Calculated properties

FeO(OH)·H2O [Cmc21]; r²SCAN+U+rVV10; average volume per atom 8.1 Å^3/atom
ZnMoO4 [I-4], no spin; r2SCAN; average volume per atom 24.3 Å^3/atom [experiment: ZnMoO4 (P-1): volume 14.27 Å³/atom (diffraction)]
HoCdMnScO₆ [P1̄, No. 2]; r²SCAN+U; average volume per atom 11.2 Å^3/atom
La₂ScNiPt₂C₄ [Pmm2, No. 25]; r2SCAN; average volume per atom 16.3 Å^3/atom
ScSe₂ [C2/m, No. 12]; r2SCAN; average volume per atom 24.4 Å^3/atom
WSeF₂ [P2/m, No. 10]; r²SCAN+U+rVV10; average volume per atom 22.5 Å^3/atom
Y₃Ni₆N [C2/m, No. 12]; r2SCAN; average volume per atom 15.0 Å^3/atom
BaRhF₅ [P2₁/c, No. 14], nonmagnetic calculation; r2SCAN; average volume per atom 14.3 Å^3/atom
Cu₂ZrO₃ [P2₁/c, No. 14]; r2SCAN; average volume per atom 13.1 Å^3/atom
La2MgAl [Fm-3m]; r2SCAN; average volume per atom 29.2 Å^3/atom
CuIn₃Si₂ [P1̄, No. 2]; r2SCAN; average volume per atom 21.8 Å^3/atom
NbTl₃Sn [R3̄m, No. 166]; r2SCAN; average volume per atom 28.6 Å^3/atom
BiRhRuO6 [P312]; r2SCAN; average volume per atom 12.5 Å^3/atom
KNiSb [Cmcm, No. 63]; r2SCAN; average volume per atom 26.3 Å^3/atom
BaSrTiF₆ [Pbcn, No. 60]; r²SCAN+U; average volume per atom 16.6 Å^3/atom
K₄(OCN)Br₃ [Pnma, No. 62]; SCAN; average volume per atom 29.0 Å^3/atom
Zn₃Ti₂N₄ [Pmc2₁, No. 26]; r2SCAN; average volume per atom 12.9 Å^3/atom
BaAgCuGeSe4 [I-4]; r²SCAN+rVV10; average volume per atom 25.1 Å^3/atom
TiMo₆Te₆ [C2/m, No. 12]; r²SCAN+rVV10; average volume per atom 24.9 Å^3/atom
CuNbO₄ [P2/c, No. 13]; r2SCAN; average volume per atom 10.5 Å^3/atom
Ca2PtGeP4 [P1]; r2SCAN; average volume per atom 21.2 Å^3/atom
NiMn2Te4 [P21/c]; r²SCAN+rVV10; average volume per atom 28.3 Å^3/atom
Ca2Mg3CdNiS7 [R-3m]; r2SCAN; average volume per atom 18.9 Å^3/atom
InZrTaN₄ [P4₁22, No. 91]; r2SCAN; average volume per atom 13.2 Å^3/atom